Computed values

BaGe2P2 [#105], (001)-oriented surface
functional: DFT (r2SCAN)
surface energy γ: 0.7 J m⁻²

GdZn2 [Imma], (121) surface
functional: DFT (r2SCAN)
surface energy γ: 1.1 J m⁻²

chalcopyrite MgSiAs2 [I-42d]
functional: hybrid DFT (HSE06)
computed smallest direct band-gap energy Eg,dir: 1.80 eV
experiment: optical gap 1.83 eV (at an unstated temperature)

Nb2RuB2 [#128], (212)-oriented surface
functional: DFT (r2SCAN)
surface energy γ: 2.9 J m⁻²